Calculations on L21 Cu2MnIn with vdW-DF2 yield a unit cell dimension a of 6.402 angstrom. As measured, Cu2MnIn (Fm-3m) has a = 6.206 Å (L21, 298 K).

With r2SCAN meta-GGA, we obtain for MnP-type rhodium germanide an average volume per atom of 15.2 Å^3/atom. When it is measured, the volume is 15.01 Å³/atom (diffraction).

Calculations on Ni3TeO6 (nickel orthotellurate) in R3, No. 146 with HSE06+D3 (remark: D3 may have made this false) yield a theoretical Eg (direct) of 3.70 eV. When it is measured, the band gap is 2.6 eV (single crystal, optical transmittance).

With HSE06+D3, we obtain for rock-salt europium selenide an isotropic modulus of rigidity of 34.4 GPa, an E (polycrystalline average) of 83.7 GPa, a Poisson coefficient ν in the isotropic approximation of 0.216, a stiffness matrix element C11 of 131 GPa, a stiffness matrix element C12 of 8.1 GPa and a stiffness matrix element C13 of 8.1 GPa. When it is measured, the C11 is 116 GPa (cubic, 77 K) and the C12 is 12 GPa (cubic, 77 K).